As measured, K3Sb (Fm-3m) has a band gap of 1.4 eV (cubic, p-type photocathode). At the HSE06@PBE level, cubic K3Sb (Fm-3m) shows a calculated band-gap energy of 1.5 eV.
According to r²SCAN+rVV10, NbPBr (P-6m2) (under -0.75% of biaxial strain in the (0001) plane) has a density of states within about 0.4 eV of the Fermi energy of 0.505 states/eV per atom.
According to PET-OMat-S (machine-learned potential), tetragonal Al2NiCoMn2Si2 (P-4m2, #115) has a volume per atom of 11 A^3/atom.
According to DFT-PBEsol, the (0 0 1) surface plane of tetragonal Sc2AlN3 (I4/mmm, #139) (6.5 Å thick film) has a CBM depth below vacuum of 2.1 eV.
According to DFT-PBEsol, the (10-10) surface plane of rhombohedral CdPbS2 (R-3m, #166) (3.5 Å thick film) has a surface energy per unit area of 0.5 J m⁻².
At the DFT-r2SCAN level, rhombohedral HfNI (R-3m, #166) shows a directional harmonic mean hole mass ⟨1/mh*⟩⁻¹ of 0.543 mₑ.
At the MACE-MPA-0 (machine-learned potential) level, cubic ordered Sc0.25Al0.75N (P-43m, #215) shows a maximum phonon frequency at Γ (simulation cell) of 706.5 cm-1 and an AlN–ScN mixing energy (F-43m endmembers as reference) of 84.49 meV atom⁻¹.
Measurements on Fe2KAs2 (I4/mmm) find a = 3.825, c = 13.785 Å (1.7 K, neutron powder diffraction). At the DFT-PBE level, tetragonal Fe2KAs2 (I4/mmm, #139) shows a cell length a of 3.731 Å, a unit cell dimension c of 14.29 Å, a density ρ of 5.020 g/cc, an average nearest-neighbor distance ⟨dNN⟩ of 2.555 Å and a minimum nearest-neighbour distance of 2.342 Å.